compound  space group  case  functional  remark  result  experiment
TiV5Sb2  P-4m2  neutral antisite Ti on the vanadium sublattice (Ti_V) (site 1 of 2), 32-atom supercell  r2SCAN  -  density of states within about 0.4 eV of the Fermi level 1.015 states/eV per atom  -
GaSiO3  P-31m  (11-20) surface plane, d_slab = 4.7 Å  HSE06  doubtful: the cells may differ in a second way, such as a distortion that only some of them made, so their differences needn't come from the stated change  calculated smallest direct gap 4.813 eV  -
ditungsten trinitride  -  S incorporated on the N sublattice (SN) (3-fold site) in a sheet, 1 of 21 replaced  LDA  doubtful  work function 7.25 eV  -
NbMo3S4Se4  P-6m2  neutral S-on-Se antisite (next to 3 Mo), 36-atom cell, from the pure elements  r2SCAN  doubtful: it includes the strain energy of another functional's geometry  formation energy -0.40 eV  -
barium metaniobate  Pbam  Re incorporated on the Nb sublattice (ReNb), 1 of 8 replaced  DD-RSH-CAM  doubtful  calculated widest gap near the Fermi level 2.663 eV  undoped BaNb2O6 (C2221): band gap 3.84 eV (powder, diffuse reflectance)
Fe2P2O7  P21/c  (010) surface, 9.8 Å film  HSE06  -  calculated band gap 3.73 eV  -
LaAg2SnGe  I4mm  Ga incorporated on the Ge sublattice (GaGe), 1 of 5 replaced  r2SCAN  -  lattice constant a 4.461 Å; lattice constant c 11.44 Å; mean distance from the doped site to its 5 nearest neighbours 2.613 Å; change in volume per atom -0.085 %  -
CaZnO2  Pnma  (001) surface, 10.7 Å film  r2SCAN  -  ionization energy 6.12 eV  -
Ba2Ca3Ag2  C2/m  -  PET-MAD-S 1.6 (machine-learned potential)  doubtful: it relaxed to a cell whose proportions differ from the given one's by over 8%  lowest optical phonon at the zone centre (negative if imaginary) 52.31 cm⁻¹  -
Sn2Pt2S5Se3  P3m1  neutral antisite Se on the Pt sublattice (SePt) (next to 6 S), 36-atom supercell  r²SCANh  -  calculated widest gap near the Fermi level 0.985 eV; calculated gap between filled and empty levels 0.985 eV  -
La6IrCoPt2  R3  neutral antisite La on the Pt sublattice (LaPt) (next to 1 Ir and 6 La), 30-atom supercell  optB88-vdW  -  density of states within about 0.4 eV of the Fermi level 0.947 states/eV per atom  -
BaZn2Bi2  I4/mmm  -  SOGGA  doubtful: it includes the strain energy of another functional's geometry  formation energy -0.39 eV per atom  -
Mo2GaC MAX phase  -  As incorporated on the Ga sublattice (AsGa), 1 of 8 replaced  WC  -  density of states within about 0.4 eV of the Fermi level 0.563 states/eV per atom  -
InGa4As4Sb  Cm  (010) surface plane, d_slab = 4.1 Å  HISS  -  electron affinity 3.50 eV  -
LaRuSi2  P21/m  (010) surface, 4.1 Å film  rev-vdW-DF2  -  work function 3.53 eV  -
LaFeIn5  P4/mmm  Pb incorporated on the In sublattice (PbIn) (12-fold site), 1 of 20 replaced  r2SCAN  not the ground state  lattice constant a 4.700 Å; lattice constant c 7.784 Å; mean distance from the doped site to its 12 nearest neighbours 3.379 Å; change in volume per atom 0.670 %  -
In4SbSe3  I4/mmm  neutral In vacancy (next to 2 Sb and 4 Se), 32-atom cell  r2SCAN  -  mean outward shift of the defect site's first shell of neighbours 0.062 Å; largest shift of a host atom 0.123 Å  -
Heusler TiCo2Al  Fm-3m  Pb substituting for Al, 1 in 8  LDA  doubtful: it includes the strain energy of another functional's geometry  substitution energy 2.65 eV  -
TiAl6  C2/m  (100) surface plane, d_slab = 14.2 Å  r2SCAN  -  work function 3.89 eV  -
Y6ScAlN8  R-3m  neutral N interstitial, 48-atom cell  HSE06  -  calculated widest gap near the Fermi level 0.406 eV; calculated gap between filled and empty levels 0.000 eV  -
Nb5Ir4Zn  P4/mmm  Ta incorporated on the Nb sublattice (TaNb) (site 2 of 3), 1 of 20 replaced  PBEsol  -  substitution energy -0.09 eV  -
Pd2SnSe3  P-3  neutral interstitial He atom (He_i), 36-atom supercell  PBEsol  -  density of states within about 0.4 eV of the Fermi level 0.474 states/eV per atom  -
HfTiSi4  F222  -  rVV10  doubtful: it includes the strain energy of another functional's geometry  formation energy -0.36 eV per atom  -
MnGa2O4  C2/m  (110) surface, 11.5 Å film  HSE06  not the ground state  mean distance to the nearest neighbour 1.885 Å; distance between the film's outermost nuclei 10.30 Å; shortest distance between two atoms 1.789 Å  -
Ba2Mn2As2N  C2/m  -  HSE06  -  density of states within about 0.4 eV of the Fermi level 0.425 states/eV per atom  -
U4B3C5  Pmm2  -  r2SCAN  -  lattice constant a 3.233 Å; lattice constant b 3.645 Å; lattice constant c 11.80 Å  -
ScBi2InO6  R3  -  r2SCAN  -  calculated widest gap near the Fermi level 3.424 eV; calculated gap between filled and empty levels 3.424 eV  -
CoCu2  I4/mmm  -  EAM (force field)  -  elastic constant C44 84.38 GPa; Poisson's ratio (Hill average) 0.308  -
EuIrPt  Imma  -  MACE-MPA-0 (machine-learned potential)  -  volume 19.1 Å³ per atom  -
HfZrI4Cl2  C2  -  MACE-MPA-0 (machine-learned potential)  doubtful: it includes the strain energy of another functional's geometry  formation energy -1.35 eV per atom  -
CdZn7S7Se  P3m1  Sb incorporated on the Se sublattice (SbSe), 1 of 4 replaced  PBEsol+D3  doubtful: the moment doesn't fit the electron count, so bands are partly filled on this k-mesh  net spin moment of the cell 0.555 μB; largest spin moment on one atom 0.243 μB  -
TiTaMo2  P4mm  -  HSE06  -  calculated band gap 0.00 eV  -